Computed values

1. C7H8O2Te (space group P-1), at 4 GPa: r2SCAN+D3(BJ) volume per atom 8.8 Å³/atom
2. rhombohedral TiSi₄C₅ (space group No. 160): MACE-MPA-0 (machine-learned potential) volume per atom 11.1 Å³/atom
3. Mg2AgF5 (space group Cmcm): r²SCAN volume per atom 12.4 Å³/atom
4. rhombohedral AlIn₄N₄Sb (space group No. 160), (0001) in-plane biaxial strain of -1%: PET-MAD-S 1.6 (machine-learned potential) volume per atom 17.4 Å³/atom
5. FeCoPd6 (space group P4/mmm), -0.75% biaxial strain in the (001) plane: EAM (force field) volume per atom 13.9 Å³/atom
6. orthorhombic Pd₂Fe₅Mn (space group No. 47), (001) in-plane biaxial strain of -2%: GGA-PBEsol volume per atom 12.5 Å³/atom
7. trigonal SnHf₃Se₇Te (space group No. 156), (0001) in-plane biaxial strain of +0.8%: r2SCAN+rVV10 volume per atom 26.6 Å³/atom
8. tetragonal YbSbO₄ (space group No. 141): HSE volume per atom 14.0 Å³/atom
9. SnPbMg2Se2Te2 (space group P3m1): r²SCAN volume per atom 32.1 Å³/atom
10. tetragonal Al₄Ni₅Mo (space group No. 123), (001) in-plane biaxial strain of +0.5%: r²SCAN volume per atom 12.0 Å³/atom
11. monoclinic ordered SrCuCrTe₀.₅S₂.₅ (space group No. 6): r²SCAN volume per atom 20.7 Å³/atom
12. trigonal Mg₂SrTe₃ (space group No. 164): WC volume per atom 29.1 Å³/atom
13. Ni7PtAl4 (space group Pm): HSE volume per atom 11.7 Å³/atom
14. orthorhombic Bi₂InTe₄ (space group No. 55): GGA-PBEsol volume per atom 32.1 Å³/atom
15. cubic InAuPdZr (space group No. 216), (111) in-plane biaxial strain of +2%: rev-vdW-DF2 volume per atom 19.0 Å³/atom
16. tetragonal mercury selenide (HgSe) (space group No. 136): PET-OMAD-S (machine-learned potential) volume per atom 30.4 Å³/atom; vs observed: HgSe (F-43m): volume 28.07 Å³/atom (diffraction)
17. Nb3As2 (space group P4/m): BEEF-vdW volume per atom 17.4 Å³/atom
18. Sr4Hg3Ga (space group Pmm2): HSE volume per atom 33.5 Å³/atom
19. N (space group R-3c), at 0.5 GPa: optPBE-vdW (remark: doubtful: the pseudopotential, basis or grid may have caused an error) volume per atom 18.7 Å³/atom
20. tetragonal ordered SrZr₀.₅Ti₀.₅O₃ (space group No. 123): SevenNet-0 (machine-learned potential) volume per atom 13.6 Å³/atom
21. orthorhombic Sn₃Cu₂Ag₂Pd₅ (space group No. 44), uniaxially strained by +1.2% along [001]: r²SCAN volume per atom 16.3 Å³/atom
22. orthorhombic C₆H₄IN₃ (space group No. 43): rVV10 volume per atom 12.9 Å³/atom
23. tetragonal Co₅Ti₄Mg (space group No. 123): SevenNet-0 (machine-learned potential) volume per atom 13.7 Å³/atom
24. triclinic Cd₂Cu₂Ba₂Te₅ (space group No. 1): SevenNet-l3i5 (machine-learned potential) volume per atom 32.7 Å³/atom